Compound  Space group  System  Method  Remark  Result  experimental value
Al₂LaLuO₆  R32  +2.4% equibiaxial strain in (0001)  rSCAN  -  effective mass of electrons 1.81 mₑ  -
V4GaS8  F-43m  +2.4% uniaxial strain along [001]  DFT-PBEsol  -  maximum local spin moment 1.071 Bohr magnetons  V4GaS8 (R3m): ordered moment 0.3 μB (for V, the larger of two sites' moments, at 1.5 K, by neutron diffraction, on a powder)
F₄MgMn  Cmmm  -  RPBE  -  net magnetic moment μ 0.83 Bohr magnetons per atom  -
AgO₂Y  R3̄m  with the lattice vectors of KYO₂  DFT-PBE  -  min. optical phonon freq. at Γ (imag. as negative) -58.58 cm⁻¹; average high-frequency dielectric constant 5.770; direction-averaged n(0) 2.402  -
HfGeSi2O8  Pmmm  -  DFT-PBE  -  longest Ge bond length in the first coordination shell 1.940 Å  -
Al₅In₂P₇  R3m  with the lattice vectors of In₂Ga₅P₇  DFT-PBE  -  calculated minimum vertical band gap 1.773 eV  -
InGaAl4Sb6  P3m1  -  DFT-PBE  -  calculated minimum vertical band gap 0.316 eV  -
BaCaO₆Sn₂  Fm3̄m  -  PET-OMat-S (machine-learned potential)  -  volume 14.1 Å³ per atom  -
S₇SeSn₄  R3m  -  PW91  doubtful  direction-averaged hole mass mh (harmonic mean) 0.822 mₑ  -
CaHf₂O₆Pb  P4/mmm  pressurized to 3 GPa  GLLB-SC  -  calculated minimum vertical band gap 5.888 eV  -
P₂SSeTh₂  P2₁/m  pressurized to 1 GPa  DFT-PBEsol  -  DOS near EF (about ±0.4 eV) 0.298 states/eV per atom  -
LiPb₂Ru  Fm3̄m  -  SevenNet-l3i5 (machine-learned potential)  -  bulk elastic modulus 89 GPa  -